DFT results

Within PET-OMat-S (machine-learned potential), BeCu2SiTeSe3 (Pm, no. 6) is found to have a cell volume per atom of 22 Å3/atom. KH2OCl (Pmma, no. 51) was studied in DFT-r2SCAN, where its cell volume per atom equals 18 Å3/atom. When BF2 (P21/c) at ambient pressure is measured, the volume is 14.07 Å³/atom (diffraction). Within r2SCAN+D3(BJ), BF2 (P2_1/c, no. 14) (at 1 GPa) is found to have a cell volume per atom of 12 Å3/atom. Within PET-MAD-S 1.6 (machine-learned potential), Ag3InGa2Se6 (C2/m, no. 12) is found to have a cell volume per atom of 21 Å3/atom.